Simulation summary

Ir3Ga2Al [P4/mmm], +1.5% biaxial strain in the (001) plane by r2SCAN (remark: without LO-TO splitting) => highest zone-center phonon 355 cm-1
CaSrSi [F-43m, cubic] by PET-MAD-S 1.6+D3(BJ) (machine-learned potential) (remark: without LO-TO splitting) => highest zone-center phonon 211 cm-1
AgCu5 [P4/mmm, tetragonal], -0.75% uniaxial strain along [110] by PBEsol (remark: doubtful: the k-mesh, or the interpolation on it, may be too coarse; without LO-TO splitting) => highest zone-center phonon 250 cm-1
Ac2Lu2Te5S [Cm], -0.8% biaxial strain in the (010) plane by PET-MAD-S 1.6 (machine-learned potential) (remark: without LO-TO splitting) => highest zone-center phonon 214 cm-1
LiLa2AuO2Se2 [P-4m2], +2.4% biaxial strain in the (001) plane by r²SCAN+D3(BJ)-ATM (remark: without LO-TO splitting) => highest zone-center phonon 425 cm-1
Na2PtI6 [R-3], +3% uniaxial strain along [11-20] by r²SCAN+D3(BJ) (remark: without LO-TO splitting) => highest zone-center phonon 177 cm-1
RuRhGa2 [P4/mmm, tetragonal] by BEEF-vdW (remark: without LO-TO splitting) => highest zone-center phonon 244 cm-1
CaHfIrAl [F-43m, cubic] by BEEF-vdW (remark: without LO-TO splitting) => highest zone-center phonon 305 cm-1
V4InC2As [P-6m2, hexagonal] by PBEsol (remark: without LO-TO splitting) => highest zone-center phonon 680 cm-1
CsKRb2Na4Te4 [I4mm] by r²SCAN+D4 (remark: without LO-TO splitting) => highest zone-center phonon 192 cm-1
kesterite Cu2ZnGeS4, -1.5% biaxial strain in the (110) plane by HSE06 (remark: without LO-TO splitting) => highest zone-center phonon 391 cm-1
SrRuGa3 [I4mm, tetragonal] by PBEsol (remark: without LO-TO splitting) => highest zone-center phonon 243 cm-1
Lu2BiAsO8 [C2, monoclinic], -2.4% biaxial strain in the (001) plane by r2SCAN (remark: without LO-TO splitting) => highest zone-center phonon 822 cm-1
Pd4Ag3 [I4/mmm] by PBEsol (remark: without LO-TO splitting) => highest zone-center phonon 207 cm-1
MgSiO3 [Ibam], +1.12% shear strain between [001] and [010] by HSE06 (remark: without LO-TO splitting) => highest zone-center phonon 1126 cm-1 [experimental value: unstrained MgSiO3 (R-3): highest zone-centre phonon = 802 cm⁻¹ (powder, 293 K, Raman spectroscopy)]
Pt2Co3 [R-3m, rhombohedral] by PBEsol (remark: without LO-TO splitting) => highest zone-center phonon 294 cm-1